| Compound | Symmetry | System | Method | Remark | Result | experiment |
|---|---|---|---|---|---|---|
| BCLi (112̄0) | P6₃/mmc, No. 194 | 4.1 Å film | r²SCAN | - | mean distance to the nearest neighbour 1.685 Å; distance between the film's outermost nuclei 3.646 Å; shortest distance between two atoms 1.405 Å | - |
| BeSSe₂Zn₂ (100) | Imm2, No. 44 | 5.7 Å film | HSE | - | calculated band gap 2.82 eV | - |
| Pt (110) | I4/mmm, No. 139 | 7.1 Å film | r²SCAN | - | work function 5.75 eV | Pt (Fm-3m): work function = 5.4 eV ((110) face) |
| γ-CsI₃Pb (001) | - | 8.8 Å film | TASK | - | ionization energy 6.07 eV | CsI3Pb (orthorhombic perovskite, Pnma): ionisation energy = 6.25 eV (film, UPS with fitted band onset) |
| ClMnO₃Sr₂ (100) | P4/nmm, No. 129 | 9.6 Å film | DFT-LDA | - | magnetic moment 0.57 μB per atom | - |
| Ag₅Mg₄PdPt₂ | Cm, No. 8 | - | SCAN+rVV10 | doubtful: it includes the strain energy of another functional's geometry | energy of mixing from Mg2PtPd3 and Mg2PtAg3 in the Cmmm structure -6.173 meV/atom | - |
| B₂V | - | (101̄1)-cut slab, about 8 Å thick, with Ti for the outermost V | r²SCAN | - | density of states within about 0.2 eV of the Fermi level 0.267 states/eV per atom | - |
| Ca₂In₆Mg (101̄0) | P3̄m1, No. 164 | 11.1 Å film | GGA-PBEsol | - | surface energy 0.60 J/m² | - |
| CdSiPAs | Cc | (010) surface, 12.2 Å film | PBEsol+D3 | - | ionization energy 5.32 eV | - |
| As₂Co₂CuO₈ | P1̄, No. 2 | point defect P(As), 1 in 8 | GGA-PBEsol | - | calculated gap between filled and empty levels 0.000 eV | - |
| NiPt₈ | I4/mmm, No. 139 | - | EAM (force field) | - | volume 14.5 Å³ per atom | - |
| alpha-Ge | - | - | PET-OMAD-S (machine-learned potential) | - | longitudinal speed of sound in a polycrystal 4.681 km/s; transverse speed of sound in a polycrystal 2.731 km/s; elastic Debye temperature 318.0 K | longitudinal speed of sound = 5.41 km/s, transverse speed of sound = 3.207 km/s (cubic, 0 K), Debye temperature = 374 K |
| Nb₅V | C2/m, No. 12 | - | HSE | - | density of states within about 0.2 eV of the Fermi level 1.228 states/eV per atom | - |
| BaPtZn3 | I4mm | neutral Zn vacancy (4-fold site), 25-atom cell | HSE | - | density of states within about 0.4 eV of the Fermi level 0.401 states/eV per atom | - |
| HgSe₄Zn₃ | Pmn2₁, No. 31 | - | GGA-PBEsol | doubtful | mean electronic relative permittivity 8.592; long-wavelength refractive index (mean over directions) 2.931 | - |
| AsBaTl (112̄0) | P3m1, No. 156 | 9.2 Å film | optB88-vdW | - | ionization energy 3.73 eV | - |
| KN₃ (101̄0) | R3̄m, No. 166 | 10.7 Å film | LAK | doubtful: it includes the strain energy of another functional's geometry | surface energy 0.37 J/m² | - |
| La₃Ru | Pnma, No. 62 | - | HSE | - | density of states within about 0.4 eV of the Fermi level 0.865 states/eV per atom | - |
| YB6 | Pm-3m | (110) surface, 11.5 Å film | HSE | - | calculated band gap 0.00 eV | - |
| Al₁₂Si (001) | Im3̄, No. 204 | 11.4 Å film | r²SCAN | - | density of states within about 0.2 eV of the Fermi level 0.389 states/eV per atom | - |
| Al₅Fe₃ (110) | P4/mmm, No. 123 | 10.4 Å film | GGA-PBEsol | - | magnetic moment 0.28 μB per atom | - |
| GeTa₂ | Pnma, No. 62 | point defect Al(Ge), 1 in 8 | GGA-PBEsol | - | density of states within about 0.4 eV of the Fermi level 0.357 states/eV per atom | - |
| Al₄CuNi | P3̄m1, No. 164 | point defect v(Cu)⁰, 24-atom cell, from the pure elements | LAK | doubtful: it includes the strain energy of another functional's geometry | formation energy 1.02 eV | - |
| La₃NbO₇ | C222₁, No. 20 | point defect W(Nb), 1 in 4 | GAM | - | net spin moment of the cell 1 μB; largest spin moment on one atom 0.621 μB | - |
| Ca₃CuPd (010) | P2₁/m, No. 11 | 6.3 Å film | PET-MAD-S 1.6 (machine-learned potential) | - | surface energy 0.79 J/m² | - |
| Ge₆Mo₂NbSi₂W | Imm2, No. 44 | - | revTPSS | - | density of states within about 0.4 eV of the Fermi level 0.293 states/eV per atom | - |
| C₂Cr₃ (0001) | R3̄c, No. 167 | 4.5 Å film | r²SCAN | doubtful | magnetic moment 0.62 μB per atom | - |
| BaCl₄Pb | P4/mmm, No. 123 | point defect v(Cl)⁰, 24-atom cell | HSE | - | calculated widest gap near the Fermi level 3.265 eV; calculated gap between filled and empty levels 0.587 eV; net spin moment of the cell 1 μB; largest spin moment on one atom 0.128 μB | - |
| CuIr₈ (110) | I4/mmm, No. 139 | 22.9 Å film | PET-OMAD-S (machine-learned potential) | - | surface energy 3.04 J/m² | - |
| Ge₃Pt₁₂Si | P4̄2m, No. 111 | - | HSE12s | doubtful: the cell and its end members may not have kept one structure | energy of mixing from Pt3Ge and Pt3Si in the I4/mcm structure 2.455 meV/atom | - |
| TiVSn | I4/mmm | (001) surface, 7.1 Å film | HSE12s | - | density of states within about 0.2 eV of the Fermi level 0.525 states/eV per atom | - |
| Ti8PbO9 | R3m | close pair | r²SCAN | - | density of states within about 0.4 eV of the Fermi level 0.290 states/eV per atom; interaction energy of the pair (negative for attraction) 0.055 eV | - |